Simulation summary

r²SCAN predicts that LaCuGa2Al4 in P4/mmm (on the lattice of LaAuGa2Al4) has a phonon-limited basal-plane resistivity at room temperature of 22.01 μΩ cm, a ρph(300 K) along c of 31.94 μΩ cm, a total EPC strength λ of 0.317 and an electronic mean free path at room temperature of 10.77 nm.
PBEsol predicts that Mg3HgZn4Te8 in P3m1 has an incompressibility of 42 GPa.
mBEEF predicts that Ta2TiCo9 in P-3m1 (+3% biaxial strain in the (0001) plane) has a calculated band-gap energy of 0.0 eV.
optPBE-vdW predicts that NaCl-type gallium(II) telluride ((001) biaxial strain, ε = +0.75%) (remark: without LO-TO splitting) has a highest phonon wavenumber at q = 0 (without LO–TO splitting) of 80 1/cm. In the lab, unstrained GaTe (monoclinic layered, C2/m) shows a highest zone-centre phonon of 283 cm⁻¹ (single crystal, 300 K, micro-Raman).
HSE06 predicts that CuAgCdGeS2Te2 in C2 (constrained to the CuAgCdSiS2Te2 lattice) has a calculated smallest valence-to-conduction band gap at the same k-point of 0.814 eV.
r²SCAN predicts that Zn4SSeTe2 in Cm has an average volume per atom of 25 Å³ per atom.
PBEsol gives HfTaV2C4 in Cmmm an electronic density of states near the Fermi level (within about 0.2 eV) of 0.486 states/eV per atom, a GH of 210.0 GPa, a VRH Young's modulus of 509.8 GPa, a ν (Hill average) of 0.214, a longitudinal sound velocity vl (polycrystalline) of 7.491 km/s and a transverse wave speed cT in a polycrystalline solid of 4.519 km/s.
sX-LDA predicts that GaAl3N4 in P-4m2 (-2.4% biaxial strain in the (001) plane) has a calculated smallest valence-to-conduction band gap at the same k-point of 4.425 eV. When Al0.75Ga0.25N (alloy, wurtzite, P63mc) is measured, the band gap is 5.25 eV (film, 300 K, deep-UV photoluminescence).
r²SCAN gives α-zinc diphosphide ((001) biaxial strain, ε = +2%) (remark: without LO-TO splitting) a highest phonon wavenumber at q = 0 (without LO–TO splitting) of 471 1/cm.
r²SCAN+D3(BJ) predicts that Al4S4TeSe in Cm ((100) biaxial strain, ε = -4.5%) has a strain energy of 47.99 meV per atom and a ⟨σ∥⟩ (tension positive) of -7.791 GPa.
PET-OMat-S (machine-learned potential) gives GeC (germanium carbide) in P-6m2 an average volume per atom of 11 Å³ per atom.
PBEsol+DMFT gives rhombohedral BFO (uniaxial ε_[0001] = -1.5%, ε⊥ = 0) a largest paramagnetic-state d-shell local moment at long times of 4.681 μ_B and a max. d-shell μ_inst of 4.710 μ_B.
GFN1-xTB (tight binding) gives wurtzite InN in P63mc (+1.5% uniaxial strain along [1-100]) an average volume per atom of 18 Å³ per atom. In experiments on unstrained InN (P63mc), the volume is 15.39 Å³/atom (diffraction).
r²SCAN predicts that Mg2AuZn3 in R-3m has an average volume per atom of 17 Å³ per atom.
PET-OMAD-S (machine-learned potential) predicts that Hg5Se3Te2 in R3m has an average volume per atom of 31 Å³ per atom.
PBEsol predicts that PbZn3TeSe3 in Pm has a transverse wave speed cT in a polycrystalline solid of 1.433 km/s and an elastic Debye temperature θD of 161.8 K.
MACE-MPA-0 (machine-learned potential) predicts that Y3RuAl3Sn2 in P-62m has a min. optical phonon freq. at Γ (imag. as negative) of 96.46 1/cm.
evGW@r²SCAN gives Na2PtSe2 in Cmc21 a calculated band-gap energy of 2.4 eV.
r²SCAN gives TaBiO5 in C2/c (constrained to the VBiO5 lattice) an εs of 10.
SevenNet-l3i5 (machine-learned potential) predicts that Pt2CoNi in C2/m has an incompressibility of 242 GPa.
PBEsol gives BeSiN2 (beryllium silicon nitride) in I-42d an E_form of -1.3 eV atom⁻¹.
Hartree-Fock predicts that KSe in P63/mmc (on the lattice of KTe) has a min. optical phonon freq. at Γ (imag. as negative) of 16.47 1/cm.
HSE06 predicts that AgTaO3 in R-3c has a calculated band-gap energy of 3.5 eV.
LDA gives 1T-silicon ditelluride in P-3m1 (remark: without LO-TO splitting) a highest phonon wavenumber at q = 0 (without LO–TO splitting) of 302 1/cm.
PBEsol gives W2C (tungsten semicarbide) in R-3m a ρ0λ within the basal plane of 7.590 10⁻¹⁶ Ω m² and a ρλ along the c-axis of 10.75 10⁻¹⁶ Ω m².
HSE06+D3 predicts that CaAgSeI in R-3m (constrained to the CaAgTeI lattice) has a calculated band-gap energy of 2.4 eV.
r²SCAN gives Cd3ZnS2Te2 in R3m (remark: without LO-TO splitting) a highest phonon wavenumber at q = 0 (without LO–TO splitting) of 307 1/cm.
PBEsol+DMFT gives ScPdF6 in P-1 a largest paramagnetic-state d-shell local moment at long times of 0.891 μ_B and a max. d-shell μ_inst of 1.149 μ_B.
r²SCAN predicts that Nb2CN in Amm2 has a total EPC strength λ of 0.633 and an electronic mean free path at room temperature of 3.317 nm.
r²SCAN+rVV10 predicts that Sc5Co4Ni in P4/mmm has a magnetic moment per atom of 0.1 μB per atom.
r²SCAN predicts that Cr5Al4Si in P4/mmm has an average volume per atom of 13 Å³ per atom.
r²SCAN predicts that LiTlCl2 in Cmcm (constrained to the LiTlBr2 lattice) (remark: without LO-TO splitting) has a highest phonon wavenumber at q = 0 (without LO–TO splitting) of 310 1/cm.